Calculated properties

* NpNi2Ge2 in P4/mmm: DFT-LDA largest spin moment on one atom 3.385 μB
* MnO2 in Pnnm: HSE largest spin moment on one atom 2.840 μB; vs experiment: MnO2 (rutile, P42/mnm): ordered moment = 2.34 μB (for Mn, neutron scattering)
* CsCrSb2S7 in C2: LDA+U largest spin moment on one atom 3.144 μB
* SrReF6 in R-3m, on the lattice of BaReF6: r²SCAN largest spin moment on one atom 1.786 μB
* Cs2FeSe2 in Ibam: r2SCAN+rVV10 largest spin moment on one atom 3.448 μB
* Na2AlNiO4 in P2/m, pressure: 2 GPa: HSE (remark: not the ground state) largest spin moment on one atom 0.886 μB
* Mg3VO4 in Cmmm: WC largest spin moment on one atom 2.222 μB
* Eu2SnSeTe2 in Immm: HSE largest spin moment on one atom 6.714 μB
* MgMnSe2 in P-4m2, pressure: 1.5 GPa: r²SCAN largest spin moment on one atom 4.301 μB
* pyrochlore Lu2V2O7 in Fd-3m: LAK largest spin moment on one atom 1.009 μB; vs experiment: ordered moment = 0.97 μB (powder, for V, 5 K, SQUID saturation moment per V)
* Co3ZnMn8O16 in P-4m2: r²SCAN largest spin moment on one atom 3.740 μB
* Li2NiO2 in P-3m1, up-up-down magnetic order: HSE largest spin moment on one atom 1.699 μB, energy relative to the parallel start 12.30 meV per Ni atom
* BaFePtO6 in P-31c, ferromagnetic (0001) planes stacked antiferromagnetically: rSCAN largest spin moment on one atom 2.319 μB
* W2MoVTe8 in P3m1, +0.75% (0001) biaxial strain: MS0 largest spin moment on one atom 1.169 μB
* Fe7Sn7F34 in C2/m: LDA+U (remark: not the ground state) largest spin moment on one atom 4.249 μB
* VSnS3Se in Ima2, -2% (001) biaxial strain: HSE03 largest spin moment on one atom 1.153 μB
* BaAg2IrF8 in P2/m, +3% (100) biaxial strain: HSE largest spin moment on one atom 0.808 μB
* CuV2O6 in P-1, uniaxial [001] strain of +2%: r²SCAN largest spin moment on one atom 0.665 μB, energy relative to the unstrained cell 0.993 meV/atom, uniaxial stress, positive in tension 1.258 GPa; vs experiment: unstrained CuV2O6 (triclinic, P-1): ordered moment = 0.7 μB (for Cu, 0 K, powder neutron diffraction with NMR extrapolation)
* MnSn2O2Cl2 in C2/m, 120° spin spiral: LDA+U largest spin moment on one atom 4.015 μB, energy relative to the parallel start -9.093 meV per Mn atom
* Pd9NiAg2 in P4/mmm: GGA-PBEsol (remark: doubtful: the k-mesh, or the interpolation on it, may be too coarse) largest spin moment on one atom 0.815 μB
* Ti2Cr2CN3 in Cmm2, under uniaxial strain of +1.5% in the [001] direction, other dimensions fixed: HSE largest spin moment on one atom 2.701 μB
* O in R-3m, pressure: 1.5 GPa: r2SCAN+D3(BJ) largest spin moment on one atom 0.833 μB, median energy of the optical transitions 15.14 eV
* MgVO3 in Cmcm, -3% (010) biaxial strain: HSE largest spin moment on one atom 0.716 μB, median energy of the optical transitions 9.983 eV
* PrSeCl in P4/nmm, using the PrTeCl cell parameters: PBEsol+SOC largest spin moment on one atom 1.929 μB, largest orbital moment on one atom, in size 1.766 μB